C5H11Cl2N3 (P21): calculated and measured properties

Volume
- calculated, r²SCAN+rVV10: 9.76 Å³/atom
- measured: 10.08 Å³/atom (150 K, diffraction)